DFT results

Q: What does HSE give for K2MoOF5 [I4mm]?
A: The maximum atom-resolved spin moment is 0.531 Bohr magnetons.

Task: estimate the r²SCAN+rVV10 result for BaMn<sub>2</sub>Bi<sub>2</sub> [No. 139] (at a pressure of 2 GPa).
Answer: maximum atom-resolved spin moment 4.296 Bohr magnetons
Experiment gives BaMn2Bi2 (I4/mmm) an ordered moment of 3.83 μB (for Mn, at 4 K, by neutron diffraction, on a single crystal).

Q: What does HSE give for MgMn<sub>3</sub>OTe<sub>3</sub> [No. 5]?
A: The maximum atom-resolved spin moment is 4.421 Bohr magnetons.

Q: What does SCAN give for VSe [No. 194] (+2% strain along [0001], no Poisson relaxation) (remark: not the ground state)?
A: The maximum atom-resolved spin moment is 2.658 Bohr magnetons.